Computed values

Task: estimate the EV93 result for ordered Mg0.25Zn0.75S (space group P3m1, no. 156) (on the lattice of MgCd3S4).
Answer: calculated lowest direct band-gap energy E_dir 2.170 eV
Measurements on Mg0.25Zn0.75S (alloy, P63mc) find a band gap of 3.95 eV (film, 300 K, optical transmission).

Q: What does PBEsol+D3(BJ) give for CdPSeTe2 (space group C2/m, no. 12)?
A: The calculated lowest direct band-gap energy E_dir is 0.347 eV.

Task: estimate the HSE06 result for BeS2Zn (space group P-4m2, no. 115) (-3% biaxial strain in the (001) plane).
Answer: calculated lowest direct band-gap energy E_dir 4.315 eV

Task: estimate the r2SCAN result for BCl2O3RbZn2 (space group R32, no. 155) (at 1.5 GPa).
Answer: calculated lowest direct band-gap energy E_dir 4.832 eV

Task: estimate the r2SCAN result for Cd3MgO8Pb2 (space group R-3m, no. 166) (on the lattice of MgCd3Sn2O8) (remark: doubtful: the gap is so narrow that the bands may be crossed or inverted).
Answer: calculated lowest direct band-gap energy E_dir 0.080 eV

Q: What does HSE06 give for CdP2 (space group I4122, no. 98)?
A: The calculated lowest direct band-gap energy E_dir is 2.187 eV.
Experimentally, CdP2 (P43212) has a band gap of 2.02 eV (single crystal, 293 K).

Task: estimate the rVV10 result for ScSnSbTe4 (space group R3m).
Answer: calculated lowest direct band-gap energy E_dir 0.468 eV

Q: What does r2SCAN+D3(BJ)-ATM give for AlAs2Ga2N (space group Imm2, no. 44) (+0.75% uniaxial strain along [100]) (remark: doubtful: the gap is so narrow that the bands may be crossed or inverted)?
A: The calculated lowest direct band-gap energy E_dir is 0.133 eV.

Q: What does PBE0-1/3 give for spinel Mg2O4Si (-3.6% biaxial strain in the (001) plane)?
A: The calculated lowest direct band-gap energy E_dir is 9.067 eV.
As measured, unstrained Mg2O4Si (forsterite, Pnma) has a band gap of 8.4 eV (single crystal).

Task: estimate the WC result for Cs2PtS2 (space group Immm, no. 71).
Answer: calculated lowest direct band-gap energy E_dir 1.617 eV

Q: What does HSE06 give for ordered Ge0.5Si0.5O2 (space group Cmmm, no. 65)?
A: The calculated lowest direct band-gap energy E_dir is 5.261 eV.

Task: estimate the HSE06 result for Ga5AlP4As2 (space group P3m1).
Answer: calculated lowest direct band-gap energy E_dir 1.688 eV

Task: estimate the GW (G0W0 from HSE06) result for BiK3O9Ta2 (space group P-3m1, no. 164).
Answer: calculated lowest direct band-gap energy E_dir 4.056 eV

Task: estimate the HSE06 result for BrCd3I2P (space group Pm, no. 6) (-1.5% uniaxial strain along [010]).
Answer: calculated lowest direct band-gap energy E_dir 2.049 eV

Q: What does HSE06 give for elpasolite AlH6K2Li (at 4.5 GPa)?
A: The calculated lowest direct band-gap energy E_dir is 4.519 eV.

Task: estimate the HISS result for BaSn2 (space group Pnma, no. 62) (remark: doubtful).
Answer: calculated lowest direct band-gap energy E_dir 0.746 eV

Task: estimate the r2SCAN+D3(BJ)+SOC result for weberite-type La3O7Ta (-0.5% uniaxial strain along [100]).
Answer: calculated lowest direct band-gap energy E_dir 4.055 eV
As measured, unstrained La3O7Ta (orthorhombic weberite, Cmcm) has a band gap of 4.6 eV.

Q: What does HSE06 give for HfOTe (space group P4/nmm, no. 129)?
A: The calculated lowest direct band-gap energy E_dir is 1.960 eV.

Q: What does r2SCAN0+SOC give for Be7PbS5Se3 (space group P3m1, no. 156)?
A: The calculated lowest direct band-gap energy E_dir is 1.756 eV.

Q: What does rSCAN give for Cl2Cs3I (space group P-3m1, no. 164)?
A: The calculated lowest direct band-gap energy E_dir is 4.345 eV.

Task: estimate the DD-RSH-CAM result for HfPt2S6 (space group R-3, no. 148).
Answer: calculated lowest direct band-gap energy E_dir 2.371 eV

Task: estimate the HISS result for PtS3Se3Zr2 (space group P3m1, no. 156).
Answer: calculated lowest direct band-gap energy E_dir 1.934 eV

Task: estimate the DD-r2SCANH+SOC result for Al3Ba3Ge2O14Sb (space group P321, no. 150).
Answer: calculated lowest direct band-gap energy E_dir 7.281 eV

Task: estimate the evGW0@r2SCAN result for ordered BCl1.5I1.5 (space group Pm, no. 6) (at 4.5 GPa).
Answer: calculated lowest direct band-gap energy E_dir 4.708 eV

Q: What does DD-PBE0+SOC give for As2BeNa4 (space group R-3m, no. 166)?
A: The calculated lowest direct band-gap energy E_dir is 1.691 eV.

Q: What does r2SCAN0+SOC give for AsGa5PSb3 (space group R3m, no. 160) (-0.8% biaxial strain in the (10-10) plane)?
A: The calculated lowest direct band-gap energy E_dir is 0.699 eV, the strain energy is 1.597 meV/atom and the mean in-plane normal stress in the tension-positive convention is -1.250 GPa.

Q: What does HSE06 give for PbAl2S4 (space group I422)?
A: The calculated lowest direct band-gap energy E_dir is 3.223 eV.

Q: What does PBEsol give for Ga4NP2As (space group I-42m)?
A: The calculated lowest direct band-gap energy E_dir is 0.710 eV.

Q: What does PBEsol give for BaHfS3 (space group R-3c, no. 167)?
A: The calculated lowest direct band-gap energy E_dir is 1.020 eV.

Task: estimate the HSE06 result for As4HgIn4S (space group R3m, no. 160) (on the lattice of HgIn4P4S).
Answer: calculated lowest direct band-gap energy E_dir 0.657 eV

Task: estimate the SCAN result for AgHS (space group Aem2, no. 39).
Answer: calculated lowest direct band-gap energy E_dir 2.756 eV

Task: estimate the r2SCAN result for Al5AsN3P (space group Imm2, no. 44).
Answer: calculated lowest direct band-gap energy E_dir 0.635 eV